Calculations on orthorhombic Mn<sub>5</sub>Cu (Cmmm, orthorhombic) with PBEsol+DMFT yield a maximum PM-phase persistent d-shell moment of 1.117 μB, an instantaneous d-shell moment (maximum over sites) of 2.337 μB and a mass enhancement m*/m of 2.413.
Calculations on orthorhombic Al<sub>3</sub>BP<sub>3</sub>As (Pmm2, orthorhombic) ((001) plane strained biaxially by +0.75%) with PBEsol (remark: doubtful) yield a mean electronic dielectric constant ε<sub>∞</sub> of 9.821 and a direction-averaged n(0) of 3.134.
Calculations on tetragonal MgZn<sub>2</sub>O<sub>3</sub> (I-4m2, tetragonal) ((001) plane strained biaxially by -2%) with RS-DDH yield a calculated E<sub>g</sub> of 3.80 eV. Experimentally, MgZn2O3 (alloy, P63mc) has a band gap of 3.99 eV (film, optical transmission).
With PBEsol, we obtain for trigonal KSrRhF<sub>6</sub> (P312, trigonal) ((11-20)-plane biaxial strain: +1.5%, cell clamped out of plane) (remark: without LO-TO splitting) a highest phonon wavenumber at q = 0 (without LO–TO splitting) of 510 cm^-1.
Calculations on B11 TiAu (P4/nmm) with r²SCAN yield a formation energy from the elements of -0.48 eV per atom.
Calculations on monoclinic Cu<sub>2</sub>VTe<sub>3</sub>S (Cm, monoclinic) with r²SCAN (remark: doubtful: it includes the strain energy of another functional's geometry) yield a mixing energy relative to Cu<sub>2</sub>VS<sub>4</sub> and Cu<sub>2</sub>VTe<sub>4</sub> in the P-42m structure of -13.66 meV/atom.
With B3PW91, we obtain for beta-Mg<sub>3</sub>As<sub>2</sub> a calculated direct gap E<sub>g</sub>,dir of 2.081 eV. Experimentally, Mg3As2 (cubic, Ia-3) has a band gap of 2.6 eV.
With r²SCAN+rVV10, we obtain for orthorhombic Ag<sub>5</sub>Au (Pmmm, orthorhombic) an electronic density of states near the Fermi level (within about 0.4 eV) of 0.244 states/eV per atom.
With PBEsol, we obtain for tetragonal Sn<sub>3</sub>Ge (P-4m2, tetragonal) (remark: metallic, and in good metals electrons carry most of the heat; the lattice part leaves out scattering by electrons, so may be too high) a κ<sub>e</sub> at room temperature (Wiedemann–Franz, PBEsol+SOC) of 32.00 W/mK, a direction-averaged lattice contribution to the thermal conductivity at room temperature of 13.66 W/mK, a κ<sub>L</sub> perpendicular to c at room temperature of 13.79 W/mK, a κ<sub>L</sub> along the c axis at room temperature of 13.42 W/mK and a directionally averaged lattice thermal conductivity at room temperature without isotope scattering of 14.26 W/mK.
With vdW-DF-cx, we obtain for hexagonal Ru<sub>2</sub>Ir (P6<sub>3</sub>/mmc, hexagonal) an electronic density of states near the Fermi level (within about 0.2 eV) of 0.813 states/eV per atom.
With r²SCAN, we obtain for orthorhombic Ca<sub>2</sub>Rh<sub>3</sub>Ni<sub>2</sub>B<sub>4</sub> (Fmmm, orthorhombic) a crystallographic density D<sub>x</sub> of 6.486 g cm⁻³, a mean nearest-neighbour (NN) spacing of 2.195 Å, a unit cell dimension a of 5.387 Å, a length of lattice vector b of 9.787 Å, a lattice parameter c of 10.67 Å and an average Ni-site bond length (4 nearest neighbors) of 2.011 Å.
With HSE06, we obtain for BeZn3S2Se2 (R3m) a calculated direct gap E<sub>g</sub>,dir of 2.987 eV.
Calculations on SrCaCdAsSb (Cmc21) (+2% uniaxial strain along [100]) with r²SCAN yield a V/N of 29.8 Å³ per atom.
With HSE06, we obtain for wolframite-type InNbO<sub>4</sub> (at 2 gigapascals) a V/N of 11.9 Å³ per atom. As measured, InNbO4 (P2/c) at ambient pressure has a volume of 11.96 Å³/atom (diffraction).
With PBEsol, we obtain for trigonal Ni<sub>2</sub>CuIn<sub>3</sub> (P-3m1, trigonal) an electronic density of states near the Fermi level (within about 0.2 eV) of 0.317 states/eV per atom, a VRH shear modulus G of 38.68 GPa, a polycrystalline Young's modulus (Hill) of 105.3 GPa, an elastic constant C<sub>11</sub> of 196.9 GPa, an elastic constant C<sub>12</sub> of 100.5 GPa and an elastic constant C<sub>13</sub> of 81.71 GPa.
With PBEsol, we obtain for MgSnTeO6 (P312) a static k value of 10.7.